Calculated properties

When Si16BC14N [Pmm2] is calculated with HSE06 hybrid DFT, the calculated band gap is 1.57 eV. We ran r2SCAN meta-GGA on cubic InTaO₃ [Fd3̄m] and found that its energy above competing phases is 56 meV/atom and its states at Fermi level is 0.05 per eV per atom. When BeCr2O4 [Pnma] is calculated with r2SCAN+U, the calculated least direct gap is 3.04 eV. When trigonal PtRe₂O₆ [P3̄1m] is calculated with r2SCAN meta-GGA, the volume is 10.5 Å³ per atom. When AgIn4Se5 [I4/m] is calculated with r2SCAN meta-GGA, the volume is 23.9 Å³ per atom. When tetragonal Ga₂GeTe₄ [I4] is calculated with r2SCAN+rVV10, the calculated band gap is 0.68 eV. We ran r2SCAN meta-GGA on tetragonal Sc₄AlP₅ [I4/m] and found that its bulk modulus is 102 GPa. We ran r2SCAN+rVV10 on orthorhombic Sr₂AuTe [Cmcm] and found that its formation energy is -1.32 eV per atom. We ran r2SCAN+U on K5Cu3O4 [P-1] and found that its volume is 21.2 Å³ per atom. When monoclinic YScO₂(O₂) [Cm] is calculated with derived from HSE06, and from the Bethe-Salpeter equation (on r2SCAN's bands, from G0W0's gap), with any spin-orbit correction, the photon energy of the first bright exciton, with its try's spin-orbit shift is 5.09 eV. When tetragonal Li₂AgIn₂AlTe₆ [I4̄2d] is calculated with HSE06 hybrid DFT, the calculated band gap is 2.07 eV. When Pt3P3S3Cl [Cc] is calculated with r2SCAN meta-GGA, the bulk modulus is 43 GPa. When rhombohedral CaInF₃ [R3m] is calculated with r2SCAN meta-GGA, the shear modulus is 18 GPa and the Young's modulus is 46 GPa. When tetragonal MgNiO₂ [P4/mmm] (temperature: 300, grain: 20) is calculated with Boltzmann equation in PET-OMat, on a structure that the potential relaxed and DFT didn't (remark: without scattering by spins), the lattice thermal conductivity along b at 300 K by the Boltzmann equation in a learned potential is 33.97 W/(m K), the lattice thermal conductivity along c at 300 K by the Boltzmann equation in a learned potential is 30.26 W/(m K) and the mean lattice thermal conductivity in grains of 20 nm at 300 K by the Boltzmann equation in a learned potential is 9.18 W/(m K). When orthorhombic PdBr₂ [Pnnm] (temperature: 600, bands: hse06, carriers: electrons, doping: 19) is calculated with r2SCAN's bands fitted to HSE06's (with spin-orbit coupling), the band gap of the bands used, in HSE06 with spin-orbit coupling is 2.00 eV. We ran HSE06+D3 on rhombohedral SbTeI [R3̄] and found that its net magnetic moment is 0.00 μB per atom. We ran DFT (PBEsol) on the (102) surface plane of tetragonal ordered Ta₀.₅Nb₀.₅Ge₀.₅Si₁.₅ [P4mm] and found that its surface energy is 2.08 J/m². When tetragonal KCu₂SiS₂F₃ [P4̄] is calculated with HSE06 hybrid DFT, the formation energy is -1.81 eV per atom. We ran r2SCAN meta-GGA on the (201̄) surface plane of monoclinic Zr₅Mo [C2/m] and found that its surface energy is 1.78 J/m². When rhombohedral CuBe₂CoO₄ [R3̄m] (temperature: 300) is calculated with r2SCAN+U, the lattice thermal conductivity along c at 300 K by the Boltzmann equation in r2SCAN+U is 65.69 W/(m K). We ran HSE06 hybrid DFT on orthorhombic Ti₂Sn₃O₁₀ [Cmm2] and found that its volume is 11.3 Å³ per atom. When orthorhombic MgNb₂O₄ [Pnnm] (temperature: 300) is calculated with r2SCAN meta-GGA, the lattice thermal conductivity along c at 300 K by the Boltzmann equation in r2SCAN is 45.48 W/(m K). We ran full matrix elements in PBEsol, on HSE06's bands on cubic AgSe [Pa3̄] (carriers: holes) and found that its hole mobility from full matrix elements is 3 cm²/(V s). When ZrTi4C5 [R-3m] is calculated with r2SCAN meta-GGA, the bulk modulus is 253 GPa. We ran r2SCAN meta-GGA on orthorhombic YNiB₂ [Pnma] and found that its density is 6.00 g/cm³, its energy above competing phases is 119 meV/atom, its cohesive energy is 5.77 eV/atom and its states at Fermi level is 0.50 per eV per atom. We ran r2SCAN+rVV10 on cubic MgRhBi [F4̄3m] and found that its net magnetic moment is 0.00 μB per atom. We ran r2SCAN's bands with HSE06's correction to the gap (with spin-orbit coupling) on delafossite AgAlO2 [R-3m] (temperature: 300, carriers: electrons, doping: 19) and found that its calculated band gap with spin-orbit coupling is 2.83 eV. In the lab, AgAlO2 (R-3m) shows a band gap of 3.2 eV (3-layer polytype, powder, diffuse reflectance). We ran r2SCAN meta-GGA on the (111) surface of Ru2MnGe [Fm-3m] and found that its work function is 4.66 eV. When KAsS2 [C2/c] is calculated with DD-r2SCANH with spin-orbit coupling, the calculated band gap is 3.01 eV. When antiperovskite Ti₃AlN is calculated with r2SCAN meta-GGA, the density is 4.41 g/cm³, the cohesive energy is 5.52 eV/atom and the states at Fermi level is 0.776 per eV per atom. When hexagonal BN is calculated with r2SCAN+rVV10, the lattice thermal conductivity along a at 300 K by the Boltzmann equation in r2SCAN is 294.63 W/(m K), the lattice thermal conductivity along b at 300 K by the Boltzmann equation in r2SCAN is 294.63 W/(m K), the lattice thermal conductivity along c at 300 K by the Boltzmann equation in r2SCAN is 6.65 W/(m K), the free path beyond which half of the heat is carried at 300 K by the Boltzmann equation in r2SCAN is 76.9 nm, the mean lattice thermal conductivity with one isotope of each element at 300 K by the Boltzmann equation in r2SCAN is 251.54 W/(m K) and the share of the heat-carrying phonons' scattering that is by four-phonon collisions at 300 K by the Boltzmann equation in r2SCAN is 9.0 %. In the lab, it shows a thermal conductivity of 390 W/(m K) (h-BN, in the basal plane, 298 K) and a thermal conductivity of 2.9 W/(m K) (hexagonal (α-BN), along c). When Cu6TaNbTe8 [F-43m] (temperature: 300) is calculated with r2SCAN meta-GGA, the lattice thermal conductivity along c at 300 K by the Boltzmann equation in r2SCAN is 4.39 W/(m K).